First-principles data

With DFT (PBEsol), we obtain for the (010) surface of F2 H3 K5 (#12) (3.8-Å-thick slab) a specific surface energy of 0.31 J/m2.
With r2SCAN meta-GGA, we obtain for a neutral vacant Hf site (6-fold site) in Hf3 Si2 (#127) (calculated in a cell of 30 atoms) a N(E) within ~0.4 eV of EF of 0.612 states/eV per atom.
Calculations on a Fe-on-Nb substitution in 2H-niobium diselenide (1 out of 8) with HSE06 hybrid DFT yield a total magnetic moment per cell of 4.628 μ_B and a largest local magnetic moment (spin contribution) of 2.837 μ_B.
Calculations on As1 Mg2 P1 Sr1 (#65) with DFT (PBEsol) yield an average volume per atom of 22.9 Å³/atom.
Calculations on a neutral O interstitial in CuAl5 (P-3m1) (24-atom cell) with SCAN yield a N(E) within ~0.4 eV of EF of 0.325 states/eV per atom.
Calculations on a neutral Te vacancy (site 1 of 2) in a sheet of CuAlTe2 (36-atom cell, from the pure elements) with r2SCAN meta-GGA yield a formation energy E_f of 1.61 eV.
With r2SCAN meta-GGA, we obtain for a Ga-on-Ge substitution in Ge2 Ir1 (#225) (1 out of 16) a unit cell dimension a of 5.917 Å, an avg. dopant–NN distance (4 neighbors) of 2.589 Å and a relative change in volume per atom of -0.065 %.
Calculations on a neutral Hf interstitial in Mg3HfZr12 (P4/mmm) (32-atom cell, from the pure elements) with HSE06 hybrid DFT (remark: doubtful: it includes the strain energy of another functional's geometry) yield a formation energy E_f of 4.14 eV.
With r2SCAN+rVV10, we obtain for a Te-on-Br substitution in a sheet of Br1 Ca1 O1 (1 out of 8) a total magnetic moment per cell of 1 μ_B and a largest local magnetic moment (spin contribution) of 0.636 μ_B.
Calculations on the (010) surface of Co1 Si2 Y2 (#12) (6.1-Å-thick slab) with HSE12 yield a N(E) within ~0.2 eV of EF of 0.370 states/eV per atom, a DOS spin polarization near EF of -24.19 % and a largest local magnetic moment (spin contribution) of 1.953 μ_B.
Calculations on Ag4 Sc1 Y1 (#65) with rev-vdW-DF2 yield a calculated band gap Eg of 0.00 eV.
Calculations on the (001) surface of ScIrAl2 (Cmcm) (10.5 Å film) with DFT-LDA yield a work function Φ of 3.97 eV.
With DFT-LDA, we obtain for the (001) surface of Ca1 La2 Zn1 (#71) (6.1-Å-thick slab) (remark: doubtful: it includes the strain energy of another functional's geometry) a specific surface energy of 1.11 J/m2.
Calculations on a neutral Xe interstitial in TlCrF6 (R-3) (32-atom cell) with HSE06 hybrid DFT yield a calculated largest energy gap near the Fermi level of 2.838 eV, a calculated energy separation between the highest filled and lowest empty states of 2.838 eV, a total magnetic moment per cell of 12 μ_B and a largest local magnetic moment (spin contribution) of 2.860 μ_B.
With HSE06 hybrid DFT, we obtain for a Mo-on-Bi substitution in Ba1 Bi2 O6 (#70) (1 out of 8) a calculated largest energy gap near the Fermi level of 2.045 eV and a calculated energy separation between the highest filled and lowest empty states of 0.000 eV. When undoped Ba1 Bi2 O6 (P-31m) is measured, the band gap is 2.6 eV (powder, 295 K, diffuse reflectance).
With DFT-LDA, we obtain for the (110) surface of Cr2 N2 Ti1 W1 (#99) (6.2-Å-thick slab) a N(E) within ~0.2 eV of EF of 0.665 states/eV per atom.
Calculations on the (100) surface of Au1 La2 Rh2 (#127) (11.1-Å-thick slab) with DFT (PBEsol) yield a specific surface energy of 1.27 J/m2.
With r2SCAN meta-GGA, we obtain for the (110) surface of ScNi (Pm-3m) (17.7 Å film) a work function Φ of 3.59 eV.
With HSE06 hybrid DFT, we obtain for a Pb-on-Bi substitution in Au1 Bi1 Pd2 (#225) (1 out of 8) (remark: doubtful) an energy of substitution of -0.15 eV.
Calculations on a Pt-on-Ge substitution (site 2 of 2) in Ge1 Pd2 (#157) (1 out of 9) with DFT (PBEsol) (remark: doubtful: it relaxed to a cell whose proportions differ from the given one's by over 8%) yield a N(E) within ~0.4 eV of EF of 0.406 states/eV per atom.
Calculations on Fe5PtPd2Ni2 (P4mm) with DFT (PBEsol) yield a N(E) within ~0.4 eV of EF of 0.808 states/eV per atom, a DOS spin polarization near EF of -49.53 %, a shear modulus (VRH average) of 98.79 GPa, a Young's modulus (Voigt–Reuss–Hill average) of 256.5 GPa, a C11 of 396.7 GPa and a C12 of 76.40 GPa.
With DFT (PBEsol), we obtain for Au5 Cu4 Mg1 (#123) a N(E) within ~0.4 eV of EF of 0.288 states/eV per atom.
With N12, we obtain for Au1 B1 O2 (#15) a me* of 0.82 m_0.
With r2SCAN meta-GGA, we obtain for a Li-on-Si substitution in Cr3Si-type trimolybdenum silicide (1 out of 8) (remark: doubtful) an energy of substitution of 2.04 eV.